Simulation summary

Ba2LaTaO6 (C2/m)
functional: PBEsol
E_f: -3.2 eV atom⁻¹

Zn2CdS3 (#156), -2.4% uniaxial strain along [1-100]
functional: Stillinger-Weber (force field)
strain energy per atom: 3.735 meV/atom
axial stress under uniaxial loading (tensile positive): -2.213 GPa

Ga2InSb2As (#44), on the lattice of InAl2Sb2As
functional: PBEsol
wavenumber of the lowest-lying optical phonon at the Brillouin zone centre (negative if imaginary): 52.65 cm-1

Zr2HfGeO8 (#115)
functional: GLLB-SC
average electron effective mass: 0.46 m_e

ordered Ge0.5Si0.5O2 (#14), +1.2% biaxial strain in the (010) plane
functional: PET-MAD-S 1.6 (machine-learned potential)
V/N: 9 Å³/atom

LuLaO3 (#11), +2.4% biaxial strain in the (100) plane, other dimensions held
functional: PET-OMat-S+D3(BJ) (machine-learned potential)
strain energy per atom: 15.79 meV/atom
average in-plane stress (tensile positive): 6.871 GPa

HfN (P63/mmc)
functional: r²SCAN
remark: without LO-TO splitting
maximum zone-center phonon frequency (no LO-TO splitting): 656 cm-1

Pb4SSeTe2 (#12)
functional: PET-OMAD-S (machine-learned potential)
remark: without LO-TO splitting
maximum zone-center phonon frequency (no LO-TO splitting): 162 cm-1

NiClBr, isolated sheet
functional: PBEsol
average in-plane Young's modulus Y_2D: 50.08 N/m
largest local magnetic moment (spin contribution): 1.371 μB

BiFeLaKO6 (#216)
functional: PBEsol
E_f: -1.7 eV atom⁻¹

Pb2TeS (Fmmm), at 4 GPa
functional: PET-OMat-S (machine-learned potential)
V/N: 27 Å³/atom

AlB5N6 (Amm2), at 3 GPa
functional: LDA
average electron effective mass: 0.50 m_e

CuPt-ordered InGaAs2 (R3m)
functional: HSE06
calculated bandgap: 0.2 eV
observed: Ga0.5In0.5As (alloy): band gap 0.8 eV (polycrystal, 100 K, direct, n = 5e16 to 2.5e18 cm-3, photoconductivity)

Al3PAs2 (#119)
functional: PBEsol
elastic stiffness coefficient c13: 58.23 GPa
elastic stiffness coefficient c33: 113.7 GPa
elastic stiffness coefficient c44: 53.65 GPa
VRH Poisson's ratio: 0.272
Vickers hardness predicted by an empirical model: 6.251 GPa
polycrystalline longitudinal elastic wave velocity v_l: 6.345 km s⁻¹

ScNa3As2 (#65)
functional: PBEsol
remark: without LO-TO splitting
maximum zone-center phonon frequency (no LO-TO splitting): 244 cm-1

ScZnRbN2 (#115)
functional: MACE-MPA-0 (machine-learned potential)
remark: without LO-TO splitting
maximum zone-center phonon frequency (no LO-TO splitting): 428 cm-1

Nb3TaC3 (#160), +1.5% biaxial strain in the (0001) plane, other dimensions held
functional: PBEsol
electronic density of states near the Fermi level (within about 0.2 eV): 0.377 states/eV per atom

Hf2S3O (#4), +2.4% biaxial strain in the (001) plane
functional: PBE
a: 5.984 Å
unit cell dimension b: 6.126 Å
unit-cell parameter c: 6.487 Å
volumetric mass density: 6.585 g/cm^3
mean NN distance: 2.306 Å
shortest O–neighbor distance in the first coordination shell: 2.101 Å

ordered In0.75Ga0.25Se (#156), +2% biaxial strain in the (0001) plane
functional: PET-OMAD-S+D3(BJ) (machine-learned potential)
strain energy per atom: 5.509 meV/atom
average in-plane stress (tensile positive): 1.604 GPa

HfZrSrBaO6 (#47)
functional: r²SCAN
V/N: 14 Å³/atom

Mo
functional: r²SCAN
V/N: 16 Å³/atom
observed: volume 15.59 Å³/atom (diffraction)

ScInO3 (#12), at 2.5 GPa
functional: PBEsol
static relative permittivity: 18

ZnTe, +3.6% biaxial strain in the (001) plane
functional: PBEsol+D3
hole effective mass (harmonic mean over directions): 0.133 m_e
observed: unstrained ZnTe (zincblende, F-43m): hole mass 0.6 m_e

CuPb2TeO6 (#87), +1% biaxial strain in the (001) plane
functional: r²SCAN
V/N: 13 Å³/atom